At the HSE06+D4 level, GaAlAsP [I212121] shows a theoretical Eg of 2.14 eV.
According to revPBE, rock-salt NiO (remark: not the ground state) has a theoretical Eg of 0.00 eV. Experimentally, it has a band gap of 4.3 eV (rocksalt (cubic)).
At the PW91 level, the (1 0 0) surface plane of VO2(R) (9.1 Å thick layer) shows a theoretical Eg of 0.00 eV. When bulk VO2 (monoclinic M) is measured, the band gap is 0.7 eV (approximate, insulating low-temperature phase).
According to PBE+D3(BJ), In2GaAl3P6 [Cm] has a theoretical Eg of 1.48 eV.
According to hybrid DFT (HSE06), the (010) surface of Sb2SeTe2 [Cm] (8.4 Å film) has a theoretical Eg of 1.43 eV. When bulk Sb2SeTe2 (alloy, R-3m) is measured, the band gap is 0.42 eV (98 K, FTIR).
At the PBE0@PBE level, NaLiZrMoO6 [R3] shows a theoretical Eg of 4.99 eV.
According to BLYP, the (1 1 0) surface plane of Fe4Co [I4/m] (9.0 Å thick layer) has a theoretical Eg of 0.00 eV.
At the hybrid DFT (HSE06) level, the (010) surface of FeAsS [P21/c] (5.6 Å film) (remark: doubtful) shows a theoretical Eg of 0.80 eV. As measured, bulk FeAsS (P21/c) has a band gap of 0.78 eV.
At the DFT (PBE) level, Al6As2PSb3 [Cm] shows a theoretical Eg of 0.46 eV.
According to HSE06@PBE, ordered Sn0.5Ge0.5O2 [P2] has a theoretical Eg of 3.91 eV.
At the DFT-LDA level, Ta5VN6 [P-6] shows a theoretical Eg of 0.00 eV.
At the HSE06@PBE level, CO2 [P6222] shows a theoretical Eg of 8.69 eV.